First-principles data

body-centered cubic niobium by DFT (PBEsol) → cell parameter a 3.267 Å, D_calc 8.851 g/cm3, average nearest-neighbor distance 2.829 Å; vs observed: a = 3.3 Å (body-centred cubic, 300 K, X-ray diffraction), density = 8.6 g/cm³ (bcc, 293 K)
Ti₂CdPb [Pmmm] by DFT (PBE) → cell parameter a 3.081 Å, cell length b 4.236 Å, lattice parameter c 6.094 Å, D_calc 8.673 g/cm3, average nearest-neighbor distance 2.976 Å
Ge₂SSe [P2₁/m], +0.75% uniaxial strain along [010] by rev-vdW-DF2 → cell parameter a 4.324 Å, cell length b 3.817 Å, lattice parameter c 10.76 Å, D_calc 4.795 g/cm3, average nearest-neighbor distance 2.497 Å, minimum distance from Se to its nearest neighbors 2.593 Å
In₆AlP₄As₃ [R3m], -0.5% uniaxial strain along [0001] by DFT (PBEsol) → cell parameter a 4.182 Å, lattice parameter c 71.38 Å, D_calc 4.905 g/cm3, average nearest-neighbor distance 2.527 Å, minimum distance from Al to its nearest neighbors 2.356 Å, largest Al–ligand distance in the first coordination shell 2.496 Å
TiNbCN [R3m] by DFT (PBEsol) → cell parameter a 3.060 Å, lattice parameter c 15.11 Å, D_calc 6.782 g/cm3, average nearest-neighbor distance 2.146 Å
InAl₄P₃As₂ [R3m], +0.8% biaxial strain in the (0001) plane by DFT (PBE) → cell parameter a 4.052 Å, lattice parameter c 49.05 Å, D_calc 3.326 g/cm3, average nearest-neighbor distance 2.422 Å, minimum distance from As to its nearest neighbors 2.479 Å, largest As–ligand distance in the first coordination shell 2.662 Å
germanium carbide (GeC) [P3m1], -4.5% biaxial strain in the (0001) plane by DFT (r2SCAN) → cell parameter a 3.081 Å, lattice parameter c 26.70 Å, D_calc 6.404 g/cm3, average nearest-neighbor distance 1.913 Å, minimum distance from Ge to its nearest neighbors 1.913 Å, largest Ge–ligand distance in the first coordination shell 1.970 Å
HfWO₅ [I4mm] by DFT (PBE) → cell parameter a 5.321 Å, lattice parameter c 9.697 Å, D_calc 5.351 g/cm3, average nearest-neighbor distance 1.875 Å
rutile niobium dioxide by DFT (PBEsol) → cell parameter a 4.921 Å, lattice parameter c 2.883 Å, D_calc 5.941 g/cm3, average nearest-neighbor distance 2.010 Å; vs observed: a = 4.846, c = 3.031 Å (rutile, high-temperature form), density = 5.9 g/cm³ (rutile type)
PbSi₃C₂Ge₂ [P3m1], at 4 GPa by DFT (PBE) → cell parameter a 3.168 Å, lattice parameter c 14.66 Å, D_calc 6.002 g/cm3, average nearest-neighbor distance 2.177 Å, average Pb-site bond length (10 nearest neighbors) 3.153 Å
SiGe [P3m1] by DFT (PBE) → cell parameter a 3.961 Å, lattice parameter c 12.99 Å, D_calc 3.790 g/cm3, average nearest-neighbor distance 2.407 Å, minimum distance from Ge to its nearest neighbors 2.426 Å, largest Ge–ligand distance in the first coordination shell 2.501 Å
Pt₂GeSi [Pmma] by DFT (PBE) → cell parameter a 4.973 Å, cell length b 4.978 Å, lattice parameter c 5.051 Å, D_calc 13.04 g/cm3, average nearest-neighbor distance 2.501 Å
Ga₃As₂Sb [P3m1] by DFT (PBE) → cell parameter a 4.181 Å, lattice parameter c 10.25 Å, D_calc 5.146 g/cm3, average nearest-neighbor distance 2.520 Å
HfNbS₄, 2D form by DFT (PBEsol) → cell parameter a 3.436 Å, cell length b 5.989 Å, average nearest-neighbor distance 2.478 Å, distance between the outermost atomic planes 3.014 Å, minimum distance from S to its nearest neighbors 2.467 Å, largest S–ligand distance in the first coordination shell 2.517 Å
Mo₂SSe₃, 2D form by DFT (r2SCAN) → cell parameter a 3.284 Å, cell length b 5.686 Å, average nearest-neighbor distance 2.468 Å, distance between the outermost atomic planes 3.364 Å, minimum distance from Se to its nearest neighbors 2.525 Å, largest Se–ligand distance in the first coordination shell 2.541 Å
Zn₄GeSiO₈ [I4̄] by DFT (PBE) → cell parameter a 7.169 Å, lattice parameter c 6.626 Å, D_calc 4.780 g/cm3, average nearest-neighbor distance 1.792 Å, minimum distance from Ge to its nearest neighbors 1.778 Å, largest Ge–ligand distance in the first coordination shell 1.778 Å
MgCdZn₂O₄ [Pm], -1.6% biaxial strain in the (001) plane by DFT (PBE) → cell parameter a 5.340 Å, cell length b 3.308 Å, lattice parameter c 5.983 Å, D_calc 5.207 g/cm3, average nearest-neighbor distance 2.011 Å, minimum distance from Zn to its nearest neighbors 1.955 Å
Zn₄SSe₂Te [Amm2] by DFT (LDA) → cell parameter a 3.979 Å, cell length b 7.957 Å, lattice parameter c 11.23 Å, D_calc 5.408 g/cm3, average nearest-neighbor distance 2.381 Å
ZrW₅N₆ [P3̄1m], +1% uniaxial strain along [1-100] by DFT (PBE) → cell parameter a 5.032 Å, lattice parameter c 5.812 Å, D_calc 14.36 g/cm3, average nearest-neighbor distance 2.196 Å, minimum distance from W to its nearest neighbors 2.179 Å, largest W–ligand distance in the first coordination shell 2.231 Å
hcp Mg [P63/mmc], -2.4% biaxial strain in the (11-20) plane by DFT (PBEsol) → cell parameter a 3.133 Å, lattice parameter c 5.029 Å, D_calc 1.851 g/cm3, average nearest-neighbor distance 3.104 Å, minimum distance from Mg to its nearest neighbors 3.104 Å, largest Mg–ligand distance in the first coordination shell 3.231 Å; vs observed: unstrained Mg (P63/mmc): a = 3.234, c = 5.253 Å (diffraction); unstrained Mg (hex, P63/mmc): density = 1.74 g/cm³
WSTe [Pm], +2% biaxial strain in the (001) plane by rev-vdW-DF2 → cell parameter a 5.881 Å, cell length b 3.414 Å, lattice parameter c 13.49 Å, D_calc 8.424 g/cm3, average nearest-neighbor distance 2.534 Å, minimum distance from Te to its nearest neighbors 2.719 Å
CuAu-ordered Ga₂PAs [P4̄m2], -0.5% uniaxial strain along [001] by DFT (PBEsol) → cell parameter a 3.929 Å, lattice parameter c 5.518 Å, D_calc 4.784 g/cm3, average nearest-neighbor distance 2.386 Å, minimum distance from Ga to its nearest neighbors 2.372 Å, largest Ga–ligand distance in the first coordination shell 2.430 Å
Co₈Si₃Ge [Pm] by DFT (PBE) → cell parameter a 4.931 Å, cell length b 3.736 Å, lattice parameter c 7.088 Å, D_calc 7.991 g/cm3, average nearest-neighbor distance 2.318 Å, angle between the a and c axes of the conventional cell 90.17 degrees
Cu₅NiSn₂ [Amm2], -3% biaxial strain in the (010) plane by DFT (r2SCAN) → cell parameter a 4.148 Å, cell length b 5.632 Å, lattice parameter c 9.284 Å, D_calc 9.399 g/cm3, average nearest-neighbor distance 2.562 Å, minimum distance from Cu to its nearest neighbors 2.532 Å
WSeTe [P6̄m2], +2% biaxial strain in the (0001) plane by rev-vdW-DF2 → cell parameter a 3.484 Å, lattice parameter c 26.95 Å, D_calc 9.151 g/cm3, average nearest-neighbor distance 2.643 Å, minimum distance from Se to its nearest neighbors 2.576 Å, largest Se–ligand distance in the first coordination shell 2.585 Å
hafnium titanate (HfTiO₄) [P4̄2₁m] by DFT (PBEsol) → cell parameter a 4.711 Å, lattice parameter c 6.158 Å, D_calc 7.056 g/cm3, average nearest-neighbor distance 1.968 Å, minimum distance from O to its nearest neighbors 1.937 Å, largest O–ligand distance in the first coordination shell 2.081 Å; vs observed: HfTiO4 (Pbcn): density = 7.21 g/cm³
LuAuSn [F4̄3m], at 2 GPa by DFT (PBE) → cell parameter a 6.608 Å, D_calc 11.29 g/cm3, average nearest-neighbor distance 2.862 Å, minimum distance from Au to its nearest neighbors 2.862 Å, largest Au–ligand distance in the first coordination shell 2.862 Å, (V − V0)/V0 -2.207 %; vs observed: LuAuSn (F-43m) at ambient pressure: a = 6.565 Å (diffraction)
Pb2LaNbO6 [C2/m], -0.5% biaxial strain in the (010) plane by DFT (PBE) → cell parameter a 10.09 Å, cell length b 5.999 Å, lattice parameter c 6.246 Å, D_calc 7.816 g/cm3, average nearest-neighbor distance 2.144 Å, minimum distance from Pb to its nearest neighbors 2.488 Å
SrNi₂AuGa [P4/nmm] by DFT (PBE) → cell parameter a 5.847 Å, lattice parameter c 5.502 Å
Pb₂TiMnO₆ [P4/mmm], -0.8% uniaxial strain along [110] by DFT (LDA) → cell parameter a 3.837 Å, lattice parameter c 7.642 Å, D_calc 9.049 g/cm3, average nearest-neighbor distance 2.049 Å, minimum distance from O to its nearest neighbors 1.854 Å, largest O–ligand distance in the first coordination shell 1.967 Å
AuCuIn₈ [C222], -4.5% biaxial strain in the (001) plane by DFT (PBEsol) → cell parameter a 5.913 Å, cell length b 11.39 Å, lattice parameter c 6.694 Å, D_calc 8.682 g/cm3, average nearest-neighbor distance 2.714 Å, minimum distance from Cu to its nearest neighbors 2.669 Å
Pb₄S₂SeTe [R3m], -2% biaxial strain in the (0001) plane by DFT (PBE) → cell parameter a 4.293 Å, lattice parameter c 43.84 Å, D_calc 7.828 g/cm3, average nearest-neighbor distance 3.044 Å, minimum distance from Pb to its nearest neighbors 2.995 Å, largest Pb–ligand distance in the first coordination shell 3.234 Å